Computed values

Crystal	Space group	Case	Theory	Remark	Result	lab value
Li$_2$CdNb$_2$O$_7$	I4/mmm	in the Li$_2$SrNb$_2$O$_7$ lattice	WC	doubtful	reciprocal of the direction-averaged inverse hole effective mass 2.229 m₀	-
FeZnPBr	R3m	-	rev-vdW-DF2	not the ground state	ΔE$_f$ -0.11 eV/atom	-
CuAuSn	I4/mmm	ε$_{biax}$ = -3% in the (110) plane	DFT (PBE)	-	average volume per atom 18.4 Å³/atom	-
KPbCl$_3$	Pm$\bar{3}$m	-	MACE-MPA-0 (machine-learned potential)	-	frequency of the lowest Γ-point optical mode (negative values denote imaginary frequencies) -53.09 cm^-1	-
ZrCl$_4$	P2/c	at p = 6 GPa	r²SCAN+D3(BJ)	doubtful	reciprocal of the direction-averaged inverse hole effective mass 1.213 m₀	-
half-Heusler ErNiSb	F$\bar{4}$3m	ε$_{biax}$ = -1.5% in the (001) plane	r2SCAN meta-GGA	doubtful	near-Fermi-level density of states (DOS, window half-width ≈ 0.2 eV) 2.003 states/eV per atom	-
PbTiO$_3$	R32	-	DFT (PBEsol)	-	average volume per atom 13.4 Å³/atom	PbTiO3 (P4mm): volume = 12.63 Å³/atom (diffraction)
PdPtCo$_2$O$_4$	P2/m	ε$_{biax}$ = +2.25% in the (010) plane	PET-MAD-S 1.6 (machine-learned potential)	-	ΔE vs. the undeformed cell 16.76 meV per atom; direction-averaged in-plane stress σ$_{ip}$ (positive for tension) 11.30 GPa	-
Hf$_3$Pt	P6$_3$/mmc	at p = 5 GPa	DFT-LDA	-	near-Fermi-level density of states (DOS, window half-width ≈ 0.2 eV) 0.997 states/eV per atom	-
rock-salt CsBr	Fm$\bar{3}$m	-4.5% equibiaxial strain in (001), other strain components zero	PBE+D4	-	frequency of the lowest Γ-point optical mode (negative values denote imaginary frequencies) 64.57 cm^-1	-
CuZn2O3	P3m1	-	DFT (PBE)	-	ΔE$_f$ -1.07 eV/atom	-
HfZrTiN3	Imm2	-	DFT (PBE)	-	unit-cell parameter a 3.166 Å; b 4.480 Å; cell parameter along the c axis 9.500 Å; D$_{calc}$ 8.863 g/cc; average nearest-neighbor distance 2.211 Å; shortest Ti–neighbor distance in the first coordination shell 2.205 Å	-